CoRhAl$_{2}$ (#123), using the RuRhAl$_{2}$ cell parameters / PBEsol / ⟨d$_{NN}$⟩: 2.573 Å / mean Co-site bond distance (CN = 8): 2.573 Å
TiTaW$_{2}$Co$_{12}$ (#38), biaxially strained by +1.5% in the (001) plane / LDA / near-Fermi-level density of states (DOS, window half-width ≈ 0.4 eV): 1.006 states/eV per atom
TaNb4N5 (Amm2), +2.25% biaxial strain in the (001) plane, other dimensions held / r²SCAN / near-Fermi-level density of states (DOS, window half-width ≈ 0.2 eV): 0.055 states/eV per atom / E$_{strained}$ − E$_{unstrained}$: 27.39 meV atom⁻¹ / mean biaxial stress (tension positive): 17.37 GPa
Ti3NbSi2Ge2 (Pmmm), at 16 GPa / r²SCAN / near-Fermi-level density of states (DOS, window half-width ≈ 0.2 eV): 0.515 states/eV per atom
ordered Hf$_{0.5}$Zr$_{0.5}$O$_{2}$ (#59), +1.5% biaxial strain parallel to (001), zero out-of-plane strain / r²SCAN / E$_{strained}$ − E$_{unstrained}$: 9.041 meV atom⁻¹ / mean biaxial stress (tension positive): 8.905 GPa
Li$_{2}$Se (#225) / HSE06 / calculated minimum direct band gap: 4.724 eV
GaAl6As6Bi (R3m) / GFN1-xTB (tight binding) / mean atomic volume: 23.9 Å³/atom
CoMnAs2 (Pmn21), at 4 GPa / LAK / near-Fermi-level density of states (DOS, window half-width ≈ 0.2 eV): 0.320 states/eV per atom / spin polarization near the Fermi level: 49.29 % / maximum local spin moment: 3.184 Bohr magnetons
BeCd$_{2}$PbSe$_{4}$ (#25) / PBEsol / enthalpy of formation: -0.50 eV per atom
Ge$_{8}$SiC (#44) / r2SCAN+rVV10 / enthalpy of formation: 0.26 eV per atom
AgHgAsS$_{3}$ (#9), biaxially strained by +1% in the (001) plane / PBE / electron effective mass m*: 0.52 mₑ
CsPb$_{2}$Br$_{5}$ (#140) / PET-OMat-S (machine-learned potential) / mean atomic volume: 37.3 Å³/atom
beta-tin Si (I41/amd), +2.4% uniaxial strain along [110] / PBE (remark: doubtful) / E$_{strained}$ − E$_{unstrained}$: 4.914 meV atom⁻¹
NaLi2F3 (I4/mmm) / PET-MAD-S 1.6 (machine-learned potential) / mean atomic volume: 9.7 Å³/atom
Ba$_{2}$Sb$_{2}$O$_{5}$ (#14), biaxially strained by +1% in the (001) plane / CHGNet 0.3.0 (machine-learned potential) / E$_{strained}$ − E$_{unstrained}$: 0.873 meV atom⁻¹ / mean biaxial stress (tension positive): 0.716 GPa
Ca$_{2}$Hf$_{2}$SiCl$_{5}$ (#71) / PET-OMAD-S (machine-learned potential) / bulk modulus B$_{0}$: 43 GPa
CrTaO$_{4}$ (#65), using the CrVO$_{4}$ cell parameters / PBE / ⟨d$_{NN}$⟩: 1.904 Å / mean Ta-site bond distance (CN = 6): 1.949 Å
ZrSiO$_{4}$ (#38) / HSE06@PBE / calculated band-gap energy: 6.50 eV [measured: ZrSiO4 (body-centred tetragonal, I41/amd): band gap 6.5 eV (approximate experimental value)]
Mo2SSe3, sheet, +1% uniaxial strain along a shortest lattice vector / HSE06 (remark: doubtful) / electron affinity (EA): 3.78 eV
SbVCl$_{4}$I$_{4}$ (#47) / PBE+D3(BJ) / mean atomic volume: 30.2 Å³/atom
w-AlN, using the GaN cell parameters / r²SCAN (remark: without LO-TO splitting) / highest Γ-point phonon frequency: 673 cm-1 [measured: AlN (F-43m): highest zone-centre phonon 646 cm⁻¹ (film, infrared spectroscopic ellipsometry)]
Ge5Si3 (P3m1), at 2 GPa / MACE-MPA-0 (machine-learned potential) / mean atomic volume: 21.7 Å³/atom
ordered In$_{0.5}$Ga$_{0.5}$Sb (#156) / PET-OMat-S+D3(BJ) (machine-learned potential) / bulk modulus B$_{0}$: 43 GPa
NbW$_{2}$MoSe$_{8}$ (#25), -2% strain applied along the [001] axis / rev-vdW-DF2 / E$_{strained}$ − E$_{unstrained}$: 4.397 meV atom⁻¹ / uniaxial stress (+ tensile, − compressive): -3.446 GPa
LiFeP (#129) / PBEsol / mean atomic volume: 12.9 Å³/atom
Zr$_{3}$TaFe$_{8}$ (#160) / PBE / maximum local spin moment: 1.850 Bohr magnetons
TiSSe (#10) / PBE+D3(BJ) / mean atomic volume: 19.2 Å³/atom
Ag$_{2}$MgHgAs$_{2}$S$_{6}$ (#1) / r²SCAN / lattice parameter along the a axis: 6.555 Å / lattice parameter b: 6.573 Å / unit-cell parameter c: 7.762 Å / theoretical density: 4.872 g/cc / ⟨d$_{NN}$⟩: 2.348 Å / shortest S–neighbor distance in the first coordination shell: 2.238 Å
Li$_{2}$TaNbO$_{6}$ (#15) / PBE (remark: doubtful: it includes the strain energy of another functional's geometry) / enthalpy of formation: -2.62 eV per atom
ThRu2Ga2 (I4/mmm) / r²SCAN / theoretical density: 10.45 g/cc / ⟨d$_{NN}$⟩: 2.610 Å / lattice parameter along the a axis: 4.443 Å / unit-cell parameter c: 9.233 Å / mean Ga-site bond distance (CN = 5): 2.468 Å
ferroelectric orthorhombic HfO$_{2}$ / r²SCAN / enthalpy of formation: -3.91 eV per atom [measured: HfO2 (monoclinic, P21/c): formation enthalpy -1113 kJ/mol, or -3.845 eV/atom (298 K)]
GeTiO$_{3}$ (#38) / PBE / mean atomic volume: 12.6 Å³/atom